crystal  symmetry  system  experiment  functional  volume [Å³ per atom]
Mg2CdZn3O6  P3m1  -1.2% biaxial strain in the (11-20) plane  -  DFT (PBEsol)  10.0
fcc silver  -  -  volume 16.87 Å³/atom (diffraction)  DFT (PBE)  17.9
ZrVF6  Fm-3m  -  volume 16.74 Å³/atom (diffraction)  SevenNet-0 (machine-learned potential)  17.8
ScGa3B3  R3m  -  -  DFT (PBEsol)  16.4
BiSb3SeTe5  Cm  -  -  SevenNet-0+D3(BJ) (machine-learned potential)  31.0
SnSi4CGe4  R3m  -  -  PET-OMat-S (machine-learned potential)  20.8
Na3Li3CdBr8  C2/m  +0.75% biaxial strain in the (100) plane  -  PET-MAD-S 1.6 (machine-learned potential)  25.4
K4AlTaCl12  R-3m  +1.6% biaxial strain in the (10-10) plane  -  DFT (PBEsol)  27.0
Li3Ge2  P4/mbm  -  -  PET-OMat-S (machine-learned potential)  17.0
In2PtBi2  C2/c  +3.6% biaxial strain in the (001) plane  -  PET-OMat-S (machine-learned potential)  27.5
SnGeO4  Cmmm  at 7.5 GPa  -  rigid-ion Morse (force field)  10.3
InGaAlP3  Imm2  +1% biaxial strain in the (001) plane  -  GFN1-xTB (tight binding)  23.3